- rock-salt CrN: r2SCAN mean atomic volume 8.9 A^3/atom [measured: volume 8.92 Å³/atom (diffraction)]
- Pd4AlSb [Pnma]: r2SCAN magnetic moment 0.00 μB per atom